{"compound": "Li₂Hf₃Os₂In₂", "space_group": "I4/mmm", "method": "r²SCAN", "bulk modulus B_0 [GPa]": 78}
{"compound": "K2GeF6", "space_group": "Fm-3m", "method": "HSE", "magnetic moment per atom [μ_B/atom]": 0.00}
{"compound": "Li₂MgSn", "space_group": "Fm-3m", "method": "r²SCAN", "formation energy per atom [eV per atom]": -0.36}
{"compound": "wurtzite-derived Mg₂SbN₃", "space_group": "Cmc2₁", "method": "r2SCANh", "volume [Å³ per atom]": 13.4}
{"compound": "inverse spinel CuFe2O4", "space_group": "Imma", "method": "r2SCANh", "E_g (r2SCANh) [eV]": 1.85, "ΔE_g (smallest vertical gap minus band gap, r²SCANh) [eV]": 0.01}
{"compound": "MgCr₂O₄ (magnesium chromite)", "space_group": "Fd-3m", "experiment": "volume 10.33 Å³/atom (diffraction)", "method": "r2SCAN+rVV10", "volume [Å³ per atom]": 10.3}
{"compound": "BaLu₂O₄", "space_group": "P2/c", "method": "r²SCAN", "volume [Å³ per atom]": 17.4}
{"compound": "Ba2CrOsO6", "space_group": "Fm-3m", "method": "r²SCAN", "magnetic moment per atom [μ_B/atom]": 0.00}
{"compound": "tolovkite (IrSbS)", "space_group": "P2₁3", "experiment": "density 10.45 g/cm³ (pyrite type, 298 K, ordered, X-ray density)", "method": "vdW-DF3-opt2", "mass per unit volume [g/cc]": 10.26, "energy relative to the most stable decomposition products [meV atom⁻¹]": -101}
{"compound": "CsMn₃Te₄", "space_group": "P2", "method": "GGA-PBE", "mass per unit volume [g/cc]": 4.43, "energy relative to the most stable decomposition products [meV atom⁻¹]": 24, "atomization energy per atom [eV per atom]": 3.15, "DOS(E_F) [per eV per atom]": 0.55}
{"compound": "Mn₂CoNiSb₂", "space_group": "P-4m2", "method": "r²SCAN", "maximum local magnetic moment [μ_B]": 3.77, "saturation magnetic polarisation J_s [T]": 0.83, "magnitude of the spin polarisation P at the Fermi energy [%]": 56, "energy of the lowest non-ferromagnetic order relative to the ferromagnetic state [meV per magnetic atom]": 75}
{"compound": "Heusler LuPd₂In", "method": "r²SCAN", "mass per unit volume [g/cc]": 11.29, "energy relative to the most stable decomposition products [meV atom⁻¹]": -50, "atomization energy per atom [eV per atom]": 4.62, "DOS(E_F) [per eV per atom]": 0.43}
{"compound": "KNaTl₂S₄", "space_group": "P4/mcc", "method": "r²SCAN", "formation energy per atom [eV per atom]": -0.71}
{"compound": "Na₄(O₂)₃", "space_group": "I-4m2", "method": "r²SCAN", "formation energy per atom [eV per atom]": -0.95}
{"compound": "LaCu₃Mn₄O₁₁", "space_group": "Cm", "method": "r²SCAN", "maximum local magnetic moment [μ_B]": 3.03, "saturation magnetic polarisation J_s [T]": 0.71, "magnitude of the spin polarisation P at the Fermi energy [%]": 100, "energy of the lowest non-ferromagnetic order relative to the ferromagnetic state [meV per magnetic atom]": 29}
{"compound": "ThCo₄Ni₄BeSi₄", "space_group": "I4/mcm", "method": "r²SCAN", "remark": "the magnetic order is undecided", "magnetic moment per atom [μ_B/atom]": 0.21}